Crystal & Symmetry & System & Theory & Remark & Result & experiment \\
\hline
rhombohedral Be$_2$FrBO$_3$F$_2$ & R32 & N$_\text{O}$ center, 1/12 substitution & HSE06 & - & calculated HOMO-LUMO energy gap ΔE$_{HL}$ 3.766 eV; total magnetic moment per cell 1 μ_B; maximum atom-resolved spin moment 0.573 μ_B & - \\
tetragonal Sr$_2$As & I4/mmm & Bi$_\text{As}$ center, 1/10 substitution & r²SCAN+D3(BJ)-ATM & - & calculated HOMO-LUMO energy gap ΔE$_{HL}$ 0.000 eV & - \\
cubic indium(III) nitride & - & - & TM & - & calculated HOMO-LUMO energy gap ΔE$_{HL}$ 0.000 eV & - \\
monoclinic NiMnY$_2$O$_6$ & C2/m & - & PBEsol & - & calculated HOMO-LUMO energy gap ΔE$_{HL}$ 0.114 eV; calculated largest eigenvalue gap in the neighborhood of the Fermi level 0.405 eV & NiMnY2O6 (P21/c): optical gap = 1.68 eV (assuming direct allowed transitions, at an unstated temperature, from a Tauc plot of absorption, on a polycrystal with some impurity phases) \\
trigonal SnPb$_2$Se$_2$Te & P3m1 & neutral Vac$_\text{Se}$ center (next to 3 Pb and 3 Sn), 24-site supercell & PBEsol & - & calculated HOMO-LUMO energy gap ΔE$_{HL}$ 0.000 eV & - \\
trigonal AlGa$_7$Te$_2$Se$_6$ & P3m1 & I$_\text{Se}$ center (site 5 of 6), 1/18 substitution & rVV10 & - & calculated HOMO-LUMO energy gap ΔE$_{HL}$ 0.000 eV & - \\
tetragonal RhLaBa$_2$ & P4/nmm & - & HSE06 & - & calculated HOMO-LUMO energy gap ΔE$_{HL}$ 0.000 eV & - \\
In8As7Sb & P-4m2 & Ti substituting for In (next to 3 As and 1 Sb), 1 in 16 & HSE06 & - & calculated HOMO-LUMO energy gap ΔE$_{HL}$ 0.568 eV; total magnetic moment per cell 1 μ_B; maximum atom-resolved spin moment 0.912 μ_B & - \\
Sc5Al3N8 & P4mm & neutral Al vacancy (site 2 of 2), 32-atom cell & DD-RSH-CAM & doubtful: the moment doesn't fit the electron count, so bands are partly filled on this k-mesh & calculated HOMO-LUMO energy gap ΔE$_{HL}$ 0.000 eV; total magnetic moment per cell 2.498 μ_B; maximum atom-resolved spin moment 0.576 μ_B & - \\
tetragonal BiAgBa & P4/nmm & Au$_\text{Ag}$ center, 1/8 substitution & r²SCAN+D3(BJ)-ATM & - & calculated HOMO-LUMO energy gap ΔE$_{HL}$ 0.000 eV & - \\
monoclinic Hg$_4$SiSe$_6$ & Cc & - & LDA & - & calculated HOMO-LUMO energy gap ΔE$_{HL}$ 0.064 eV & - \\
ScO & R-3m & - & LAK & doubtful & calculated HOMO-LUMO energy gap ΔE$_{HL}$ 0.086 eV & - \\
zinc-blende aluminum arsenide & - & Sn$_\text{Al}$ center, 1/27 substitution & HSE06 & - & calculated HOMO-LUMO energy gap ΔE$_{HL}$ 0.000 eV & - \\
In2Ga6Se7S & P3m1 & Cl substituting for Se (site 3 of 7), 1 in 21 & DD-PBE0 & - & calculated HOMO-LUMO energy gap ΔE$_{HL}$ 0.000 eV; maximum atom-resolved spin moment 0.071 μ_B & - \\
cubic AlCoMn$_2$ & F-43m & Sb$_\text{Al}$ center, 25% Sb doping & PBEsol & doubtful & calculated HOMO-LUMO energy gap ΔE$_{HL}$ 0.000 eV & - \\
orthorhombic Hg$_3$CdSTe$_3$ & Pmm2 & - & MS0 & - & calculated HOMO-LUMO energy gap ΔE$_{HL}$ 0.039 eV & - \\
monoclinic AlGa$_4$InSb$_6$ & Pm & neutral Sb$_\text{Ga}$ center (site 2 of 4), 24-site supercell & r2SCAN & - & calculated HOMO-LUMO energy gap ΔE$_{HL}$ 0.000 eV & - \\
Sn3Ge3Si2 & Pmm2 & C substituting for Si (next to 2 Ge and 2 Sn), 1 in 8 & r²SCAN+rVV10 & - & calculated HOMO-LUMO energy gap ΔE$_{HL}$ 0.000 eV & - \\
monoclinic MnCl$_4$ (manganese tetrachloride) & C2/c & neutral Cl$_\text{i}$ center, 30-site supercell & vdW-DF-C09 & - & calculated HOMO-LUMO energy gap ΔE$_{HL}$ 0.237 eV & - \\
monoclinic Hg$_3$STe$_2$ & Cm & neutral Te$_\text{Hg}$ center (next to 2 S and 2 Te), 36-site supercell & PBEsol & - & calculated HOMO-LUMO energy gap ΔE$_{HL}$ 0.000 eV & - \\
monoclinic Au$_2$ZnF$_8$ & P2$_1$/c & Ag$_\text{Zn}$ center, 1/4 substitution & PBE0 & - & calculated HOMO-LUMO energy gap ΔE$_{HL}$ 3.022 eV; total magnetic moment per cell 1 μ_B; maximum atom-resolved spin moment 0.664 μ_B & - \\
tetragonal Sn$_2$ZnHgSb$_4$ & I-4 & In$_\text{Sn}$ center (site 2 of 2), 1/8 substitution & HSE06 & - & calculated HOMO-LUMO energy gap ΔE$_{HL}$ 0.000 eV & - \\
rhombohedral Cd$_5$PbSe$_6$ & R3 & neutral Vac$_\text{Cd}$ center (site 2 of 3), 24-site supercell & TASK & - & calculated HOMO-LUMO energy gap ΔE$_{HL}$ 0.860 eV & - \\
cubic CoSc & Pm-3m & Ti$_\text{Sc}$ center, 1/16 substitution & B1WC & doubtful: the moment doesn't fit the electron count, so bands are partly filled on this k-mesh & calculated HOMO-LUMO energy gap ΔE$_{HL}$ 0.000 eV; total magnetic moment per cell 2.5 μ_B; maximum atom-resolved spin moment 1.142 μ_B & - \\
tetragonal MnRb$_2$F$_5$ & P4/mmm & neutral H$_\text{i}$ center, 32-site supercell & PBEsol & - & calculated HOMO-LUMO energy gap ΔE$_{HL}$ 0.000 eV & - \\
hexagonal AlCrLa$_3$S$_7$ & P6$_3$ & neutral O$_\text{i}$ center, 24-site supercell & HSE06 & - & calculated HOMO-LUMO energy gap ΔE$_{HL}$ 1.812 eV; total magnetic moment per cell 8 μ_B; maximum atom-resolved spin moment 3.623 μ_B & - \\
Sn2Pt2S5Se3 & Pm & neutral Se vacancy (site 2 of 3), 24-atom cell & vdW-DF & - & calculated HOMO-LUMO energy gap ΔE$_{HL}$ 0.155 eV & - \\
La3AgO6 & P2/m & Lu substituting for La (6-fold site), 1 in 12 & r²SCANh & - & calculated HOMO-LUMO energy gap ΔE$_{HL}$ 2.214 eV & - \\
UCd2O5 & C2/c & neutral U interstitial, 32-atom cell & r²SCANh & - & calculated HOMO-LUMO energy gap ΔE$_{HL}$ 1.053 eV; total magnetic moment per cell 6 μ_B; maximum atom-resolved spin moment 1.346 μ_B & - \\
TaNb5P6 & C2 & Si substituting for P (site 1 of 4), 1 in 18 & r2SCAN & - & calculated HOMO-LUMO energy gap ΔE$_{HL}$ 0.000 eV & - \\
tetragonal SnGa$_4$Sb$_2$Se & I-42m & Bi$_\text{Sb}$ center, 1/10 substitution & LDA & - & calculated HOMO-LUMO energy gap ΔE$_{HL}$ 0.097 eV & - \\
La3Mn2Sb3O14 & R-3m & Ga substituting for Mn (8-fold site), 1 in 4 & HSE06 & - & calculated HOMO-LUMO energy gap ΔE$_{HL}$ 0.499 eV; total magnetic moment per cell 16 μ_B; maximum atom-resolved spin moment 4.449 μ_B & - \\